Calculated properties

- AgAl3 [I4/mmm]: PET-OMAD-S (machine-learned potential) elastic stiffness constant C44 22.16 GPa, ν_H 0.359, longitudinal acoustic velocity (polycrystalline average) 4.989 km/s, transverse elastic wave velocity in the polycrystal 2.341 km/s, θ_D from elastic constants 308.8 K
- AlB2-type YB2 [P6/mmm]: PET-OMAD-S (machine-learned potential) elastic stiffness constant C44 153.9 GPa, ν_H 0.152, longitudinal acoustic velocity (polycrystalline average) 8.107 km/s, transverse elastic wave velocity in the polycrystal 5.195 km/s, θ_D from elastic constants 745.6 K
- TiAg2Al [P4mm]: PET-OMAD-S (machine-learned potential) elastic stiffness constant C44 65.14 GPa, ν_H 0.329, longitudinal acoustic velocity (polycrystalline average) 4.760 km/s, transverse elastic wave velocity in the polycrystal 2.405 km/s, θ_D from elastic constants 317.9 K
- HfPdSi [F-43m]: LDA elastic stiffness constant C44 86.31 GPa, ν_H 0.324, longitudinal acoustic velocity (polycrystalline average) 5.134 km/s, transverse elastic wave velocity in the polycrystal 2.619 km/s, θ_D from elastic constants 335.5 K
- α-magnesium: MEAM (force field) elastic stiffness constant C44 17.14 GPa, ν_H 0.282, longitudinal acoustic velocity (polycrystalline average) 5.976 km/s, transverse elastic wave velocity in the polycrystal 3.295 km/s, θ_D from elastic constants 383.4 K [experiment: C44 = 16.5 GPa (single crystal), Poisson's ratio = 0.291 (A3, 298 K), longitudinal speed of sound = 5.77 km/s (ultrasonic), transverse speed of sound = 3 km/s, Debye temperature = 318 K (mean value)]
- Ga4P3As [P-4m2]: PET-OMAD-S (machine-learned potential) elastic stiffness constant C44 56.56 GPa, ν_H 0.256, empirically estimated Vickers hardness 6.538 GPa, longitudinal acoustic velocity (polycrystalline average) 5.433 km/s, transverse elastic wave velocity in the polycrystal 3.111 km/s, θ_D from elastic constants 374.6 K
- Cu2MoRu [P4/mmm]: PET-MAD-S 1.6 (machine-learned potential) elastic stiffness constant C44 90.09 GPa, ν_H 0.401, longitudinal acoustic velocity (polycrystalline average) 4.867 km/s, transverse elastic wave velocity in the polycrystal 1.977 km/s, θ_D from elastic constants 281.7 K
- CuAu-I ordered In0.5Ga0.5As: PBEsol elastic stiffness constant C44 42.22 GPa, ν_H 0.275, empirically estimated Vickers hardness 4.890 GPa, longitudinal acoustic velocity (polycrystalline average) 4.370 km/s, transverse elastic wave velocity in the polycrystal 2.434 km/s, θ_D from elastic constants 274.5 K
- LiCu2Zn [Fm-3m]: PBEsol elastic stiffness constant C44 76.67 GPa, ν_H 0.366
- InAl2N2As [I-4m2]: PET-OMat-S (machine-learned potential) elastic stiffness constant C44 71.70 GPa, ν_H 0.304, empirically estimated Vickers hardness 7.500 GPa, longitudinal acoustic velocity (polycrystalline average) 6.119 km/s, transverse elastic wave velocity in the polycrystal 3.249 km/s, θ_D from elastic constants 429.1 K
- Ba2CaN2 [I4/mmm]: PET-OMat-S (machine-learned potential) elastic stiffness constant C44 17.28 GPa, ν_H 0.297, longitudinal acoustic velocity (polycrystalline average) 3.882 km/s, transverse elastic wave velocity in the polycrystal 2.085 km/s, θ_D from elastic constants 231.6 K
- Au [Fm-3m], at 1.5 GPa: PBEsol elastic stiffness constant C44 39.16 GPa, ν_H 0.432, longitudinal acoustic velocity (polycrystalline average) 3.366 km/s, transverse elastic wave velocity in the polycrystal 1.161 km/s, θ_D from elastic constants 153.3 K [experiment: Au (Fm-3m) at ambient pressure: Poisson's ratio = 0.44 (293 K), longitudinal speed of sound = 3.24 km/s (approximate), transverse speed of sound = 1200 m/s, or 1.2 km/s (293 K, hard-drawn), Debye temperature = 175 K (resistivity, electrical conductivity); Au (fcc, Fm-3m) at ambient pressure: C44 = 42 GPa (298 K)]
- fcc copper: PBE elastic stiffness constant C44 85.69 GPa, Drude plasma energy ħω_p averaged over directions 9.097 eV, orientationally averaged ρλ figure of merit 6.732 10⁻¹⁶ Ω m², ν_H 0.335, longitudinal acoustic velocity (polycrystalline average) 4.928 km/s, transverse elastic wave velocity in the polycrystal 2.455 km/s [experiment: C44 = 75 GPa (cubic, single crystal, 298 K), plasma energy = 8.76 eV (Drude fit to optical data), Poisson's ratio = 0.343 (rolled), longitudinal speed of sound = 4760 m/s (298 K, annealed), transverse speed of sound = 2.27 km/s (298 K)]
- Hf2NbCN2 [P3m1]: PET-OMat-S (machine-learned potential) elastic stiffness constant C44 173.6 GPa, ν_H 0.259, longitudinal acoustic velocity (polycrystalline average) 6.192 km/s, transverse elastic wave velocity in the polycrystal 3.533 km/s, θ_D from elastic constants 514.9 K
- famatinite-type In0.25Ga0.75P: PET-OMAD-S (machine-learned potential) elastic stiffness constant C44 50.30 GPa, ν_H 0.279, empirically estimated Vickers hardness 5.848 GPa, longitudinal acoustic velocity (polycrystalline average) 5.387 km/s, transverse elastic wave velocity in the polycrystal 2.981 km/s, θ_D from elastic constants 356.5 K
- B2 ZrRu: PBE elastic stiffness constant C44 63.57 GPa, ν_H 0.309, longitudinal acoustic velocity (polycrystalline average) 5.622 km/s, transverse elastic wave velocity in the polycrystal 2.953 km/s, θ_D from elastic constants 379.0 K
- AlCoCu2 [P4mm]: EAM (force field) (remark: doubtful: it relaxed to a cell whose proportions differ from the given one's by over 8%) elastic stiffness constant C44 74.09 GPa, ν_H 0.365
- ilmenite-type magnesium metastannate [R-3]: PET-OMAD-S (machine-learned potential) elastic stiffness constant C44 70.87 GPa, highest Γ-point phonon frequency of the simulation cell 609.8 1/cm, ν_H 0.281, longitudinal acoustic velocity (polycrystalline average) 6.685 km/s, transverse elastic wave velocity in the polycrystal 3.691 km/s, θ_D from elastic constants 544.9 K
- ZrHfCN [P4/mmm]: PET-OMat-S (machine-learned potential) elastic stiffness constant C44 148.5 GPa, ν_H 0.216, longitudinal acoustic velocity (polycrystalline average) 6.795 km/s, transverse elastic wave velocity in the polycrystal 4.088 km/s, θ_D from elastic constants 582.4 K
- bcc sodium, pressure: 4 GPa: LDA elastic stiffness constant C44 11.03 GPa, ν_H 0.397 [experiment: Na (bcc, Im-3m) at ambient pressure: Poisson's ratio = 0.34 (298 K, annealed); Na (cubic, Im-3m) at ambient pressure: C44 = 4.19 GPa (single crystal, 299 K)]
- α-chromium, pressure: 2 GPa: PBEsol elastic stiffness constant C44 104.4 GPa, ν_H 0.303, longitudinal acoustic velocity (polycrystalline average) 7.755 km/s, transverse elastic wave velocity in the polycrystal 4.120 km/s, θ_D from elastic constants 615.5 K [experiment: Cr (Im-3m) at ambient pressure: C44 = 100.8 GPa (single crystal, 300 K), Poisson's ratio = 0.21 (293 K), longitudinal speed of sound = 6.612 km/s (298 K, quasi-isotropic), transverse speed of sound = 4.03 km/s (isotropic), Debye temperature = 630 K (compiled low-temperature limit)]
- scheelite-type BaMoO4 [I41/a], at 12 GPa: PET-OMAD-S (machine-learned potential) elastic stiffness constant C44 29.34 GPa, ν_H 0.402, longitudinal acoustic velocity (polycrystalline average) 4.968 km/s, transverse elastic wave velocity in the polycrystal 2.014 km/s, θ_D from elastic constants 280.2 K [experiment: BaMoO4 (I41/a) at ambient pressure: Debye temperature = 295 K (calorimetric, relaxation calorimetry at very low temperatures)]
- fluorite-type copper dialuminide [Fm-3m]: PBEsol elastic stiffness constant C44 66.77 GPa, ν_H 0.263, longitudinal acoustic velocity (polycrystalline average) 6.684 km/s, transverse elastic wave velocity in the polycrystal 3.793 km/s, θ_D from elastic constants 502.5 K [experiment: CuAl2 (I4/mcm): Poisson's ratio = 0.34 (4.2 K, ultrasonic pulse-echo), Debye temperature = 402 K (single crystal, from elastic constants, pulse-echo-overlap elastic constants at 4.2 K)]
- SrWSe4 [I4_1/a]: PET-OMAD-S (machine-learned potential) elastic stiffness constant C44 11.91 GPa, ν_H 0.369, longitudinal acoustic velocity (polycrystalline average) 2.807 km/s, transverse elastic wave velocity in the polycrystal 1.278 km/s, θ_D from elastic constants 140.3 K
- θ-TaN [P-6m2]: PET-OMAD-S (machine-learned potential) elastic stiffness constant C44 184.1 GPa, ν_H 0.239, longitudinal acoustic velocity (polycrystalline average) 6.178 km/s, transverse elastic wave velocity in the polycrystal 3.620 km/s, θ_D from elastic constants 543.4 K
- Ta3Mo [P4/mmm]: CHGNet 0.3.0 (machine-learned potential) elastic stiffness constant C44 27.94 GPa, ν_H 0.434, longitudinal acoustic velocity (polycrystalline average) 3.908 km/s, transverse elastic wave velocity in the polycrystal 1.330 km/s, θ_D from elastic constants 173.1 K
- face-centered cubic rhenium: rev-vdW-DF2 (remark: doubtful) elastic stiffness constant C44 228.0 GPa
- BeTiSi [P6_3/mmc]: PET-OMAD-S (machine-learned potential) elastic stiffness constant C44 122.6 GPa, ν_H 0.237, longitudinal acoustic velocity (polycrystalline average) 7.811 km/s, transverse elastic wave velocity in the polycrystal 4.587 km/s, θ_D from elastic constants 656.2 K
- NbMo2 [I4/mmm]: PET-OMAD-S (machine-learned potential) elastic stiffness constant C44 64.39 GPa, ν_H 0.342, longitudinal acoustic velocity (polycrystalline average) 5.779 km/s, transverse elastic wave velocity in the polycrystal 2.834 km/s, θ_D from elastic constants 376.2 K
- CaF2-type platinum dialuminide: PBE elastic stiffness constant C44 44.90 GPa, ν_H 0.363, longitudinal acoustic velocity (polycrystalline average) 4.814 km/s, transverse elastic wave velocity in the polycrystal 2.232 km/s, θ_D from elastic constants 288.3 K
- BaZn [R-3m]: PET-OMAD-S (machine-learned potential) elastic stiffness constant C44 14.20 GPa, highest Γ-point phonon frequency of the simulation cell 103.0 1/cm, ν_H 0.228, longitudinal acoustic velocity (polycrystalline average) 2.884 km/s, transverse elastic wave velocity in the polycrystal 1.711 km/s, θ_D from elastic constants 177.9 K
- C40 niobium disilicide [P6_422]: PET-OMAD-S (machine-learned potential) elastic stiffness constant C44 112.2 GPa, ν_H 0.204, longitudinal acoustic velocity (polycrystalline average) 7.466 km/s, transverse elastic wave velocity in the polycrystal 4.554 km/s, θ_D from elastic constants 615.4 K [experiment: C44 = 145.3 GPa (single crystal, resonant ultrasound spectroscopy), Poisson's ratio = 0.18 (single crystal, isotropic average of resonant ultrasound elastic constants), Debye temperature = 688 K (single crystal, from elastic constants by resonant ultrasound spectroscopy)]